## BiI3-type Cl3Fe, +1% uniaxial strain along [11-20]
rVV10 results
remark: not the ground state
average volume per atom: 23.3 A^3/atom
observed: unstrained Cl3Fe (R-3): volume = 23.12 Å³/atom (diffraction)

## Li2O2Pb (space group P212121, No. 19)
MACE-MPA-0 (machine-learned potential) results
average volume per atom: 14.3 A^3/atom

## Ga2GeSe2Te2 (space group R-3m, No. 166)
LDA results
average volume per atom: 23.0 A^3/atom

## Ga2NP (space group P-4m2, No. 115)
MACE-MPA-0 (machine-learned potential) results
average volume per atom: 16.1 A^3/atom

## AlB2Mn2 MAB phase (space group Cmmm, No. 65), -2.4% uniaxial strain along [100]
PBE results
average volume per atom: 9.0 A^3/atom
observed: unstrained AlB2Mn2 (Cmmm): volume = 9.35 Å³/atom (diffraction)

## Al6Ni5Pd (space group C2/m, No. 12), -1.5% biaxial strain in the (010) plane
PBEsol results
average volume per atom: 12.1 A^3/atom

## Ir
LDA results
average volume per atom: 13.8 A^3/atom
observed: volume = 14.15 Å³/atom (diffraction)

## MoN5Nb4 (space group R-3m, No. 166), at 5 GPa
SevenNet-l3i5 (machine-learned potential) results
average volume per atom: 10.7 A^3/atom

## O6Se2Sn (space group Pa-3, No. 205), +0.75% uniaxial strain along [001]
PBEsol results
average volume per atom: 15.6 A^3/atom

## Ag2AuSn (space group F-43m, No. 216)
PET-MAD-S 1.6 (machine-learned potential) results
average volume per atom: 19.0 A^3/atom

## wurtzite ZnSe (space group P63mc), -0.75% biaxial strain in the (0001) plane
Stillinger-Weber (force field) results
average volume per atom: 22.6 A^3/atom
observed: unstrained ZnSe (P63mc): volume = 22.39 Å³/atom (diffraction)

## H3Cu2O3I (space group R-3m)
r2SCAN results
average volume per atom: 11.9 A^3/atom

## AlAsGaP (space group Pmc21, No. 26), at 0.5 GPa
PBEsol results
average volume per atom: 21.4 A^3/atom

## Ag2PbGeO4 (space group P-3m1), at 2 GPa
SevenNet-l3i5 (machine-learned potential) results
average volume per atom: 15.2 A^3/atom

## IrMoO5 (space group Amm2, No. 38), -1.6% biaxial strain in the (001) plane
r2SCAN results
average volume per atom: 12.7 A^3/atom

## NbW (space group P21/m, No. 11)
PBE results
average volume per atom: 16.9 A^3/atom

## AlGaO3 (space group R32, No. 155), -2.4% biaxial strain in the (10-10) plane
MACE-MPA-0 (machine-learned potential) results
average volume per atom: 9.1 A^3/atom

## OZn (space group F-43m, No. 216)
r2SCAN results
average volume per atom: 11.9 A^3/atom
observed: OZn (P63mc): volume = 11.90 Å³/atom (293 K, diffraction)

## O2Si (space group I-4, No. 82), -1.5% biaxial strain in the (110) plane
Tersoff (force field) results
average volume per atom: 16.5 A^3/atom
observed: unstrained O2Si (P3221): volume = 12.58 Å³/atom (298 K, diffraction)

## SeTeZn2 (space group P3m1, No. 156)
PET-OMat-S (machine-learned potential) results
average volume per atom: 26.6 A^3/atom

## KCrH3 (space group Pm-3m)
PBE results
average volume per atom: 11.9 A^3/atom

## wurtzite MgO (space group P63mc)
LDA results
average volume per atom: 11.4 A^3/atom
observed: MgO (Fm-3m): volume = 9.28 Å³/atom (77 K, diffraction)

## La2LuAlO6 (space group R-3)
SevenNet-l3i5 (machine-learned potential) results
average volume per atom: 12.9 A^3/atom

## wurtzite LiF (space group P63mc), +2% biaxial strain in the (11-20) plane
PBEsol results
average volume per atom: 10.2 A^3/atom
observed: unstrained LiF (Fm-3m): volume = 8.17 Å³/atom (diffraction)

## Al9CaPt2 (space group P6/mmm, No. 191), -1% biaxial strain in the (0001) plane
MACE-MPA-0 (machine-learned potential) results
average volume per atom: 18.7 A^3/atom

## Zn5S2SeTe2 (space group R3m)
MACE-MPA-0 (machine-learned potential) results
average volume per atom: 24.7 A^3/atom

## AlB7P8 (space group P-6m2, No. 187), at 6 GPa
GFN1-xTB (tight binding) results
average volume per atom: 14.5 A^3/atom

## AsIn2P (space group Cm, No. 8)
GFN1-xTB (tight binding) results
average volume per atom: 27.3 A^3/atom

## rock salt NZr (space group Fm-3m, No. 225), +1.5% uniaxial strain along [001]
PBEsol results
average volume per atom: 11.9 A^3/atom
observed: unstrained NZr (Fm-3m): volume = 11.99 Å³/atom (diffraction)

## TaSnPtS6 (space group P3m1), -3% uniaxial strain along [1-100]
rev-vdW-DF2 results
average volume per atom: 20.2 A^3/atom

## Mn3O16P4Sn (space group Pm, No. 6)
PBE+U results
average volume per atom: 12.7 A^3/atom

## HfO6Pb2Ta (space group Fm-3m, No. 225)
PBEsol results
average volume per atom: 13.6 A^3/atom